Calculated properties

## Ir₃Co(112̄0) slab (space group P6̄m2), 6.7 Å film
hybrid DFT (HSE06) results
theoretical E_gap: 0.00 eV

## La₆CSb₂, film, in (111) orientation,, about 12 Å thick (on the ordered crystal's own axes), with Y for the outermost La
HSE12s results
theoretical E_gap: 0.00 eV

## TiSe₂(001) slab (space group Fd3̄m), 7.5 Å film
hybrid DFT (HSE06) results
theoretical E_gap: 0.49 eV
expt.: bulk TiSe2 (1T, normal state (1x1x1), P-3m1): band gap 0.08 eV (300 K, ARPES)

## TeO₂(010) slab (space group Fdd2), 10.6 Å film
hybrid DFT (HSE06) results
theoretical E_gap: 4.56 eV
expt.: bulk TeO2 (P41212): band gap 3.58 eV (powder, 295 K, diffuse reflectance)